Calculated properties

Calculations on GaAlNP in P1 ([100] axis strained uniaxially by +0.75%) with r2SCAN meta-GGA yield a lattice constant a of 6.073 Å, a lattice constant b of 6.030 Å, a lattice constant c of 6.154 Å, a density of 3.840 g/cm³, a mean distance to the nearest neighbour of 2.051 Å and a shortest distance from P to its first shell of neighbours of 2.246 Å.

Calculations on Zr3S2Se4 in P3m1 with r2SCAN+D3(BJ) yield a lattice constant a of 3.747 Å, a lattice constant c of 18.20 Å, a density of 4.906 g/cm³ and a mean distance to the nearest neighbour of 2.632 Å.

With r2SCAN meta-GGA, we obtain for CuNiRuTa in P-1 a lattice constant a of 3.503 Å, a lattice constant b of 3.786 Å, a lattice constant c of 3.973 Å, a density of 12.74 g/cm³, a mean distance to the nearest neighbour of 2.579 Å and a mean distance from Ta to its 12 nearest neighbours of 2.657 Å.

With rVV10, we obtain for InSbSeTe2 in C2/m ([010] axis strained uniaxially by +1%) a lattice constant a of 19.88 Å, a lattice constant b of 4.305 Å, a lattice constant c of 7.433 Å, a density of 6.000 g/cm³, a mean distance to the nearest neighbour of 2.908 Å and a shortest distance from Se to its first shell of neighbours of 2.854 Å.

Experimentally, ZnGeN2 (Pna21) has a = 5.45 Å (powder, neutron diffraction, on the paper's own axes). With r2SCAN meta-GGA, we obtain for β-NaFeO2-type ZnGeN2 (+2.25% biaxial strain parallel to (001)) a lattice constant a of 5.569 Å, a lattice constant b of 6.570 Å, a lattice constant c of 5.131 Å, a density of 5.874 g/cm³, a mean distance to the nearest neighbour of 1.919 Å and a shortest distance from Ge to its first shell of neighbours of 1.869 Å.

With r2SCAN meta-GGA, we obtain for Cu2AuPtPd in Cm (under 5 GPa) a lattice constant a of 8.267 Å, a lattice constant b of 3.899 Å, a lattice constant c of 5.776 Å, a density of 14.96 g/cm³, a mean distance to the nearest neighbour of 2.602 Å and a shortest distance from Pt to its first shell of neighbours of 2.597 Å.

With r2SCAN meta-GGA, we obtain for NiPtIr2 in I-4m2 (-0.75% biaxial strain parallel to (001)) a lattice constant a of 3.758 Å, a lattice constant c of 7.638 Å, a density of 19.65 g/cm³, a mean distance to the nearest neighbour of 2.657 Å, a shortest distance from Ni to its first shell of neighbours of 2.657 Å and a longest distance from Ni to its first shell of neighbours of 2.679 Å.

Calculations on Hg2GeTe4 in I-4 with HSE06 hybrid DFT yield a lattice constant a of 6.161 Å, a lattice constant c of 12.34 Å, a density of 6.976 g/cm³ and a mean distance to the nearest neighbour of 2.677 Å.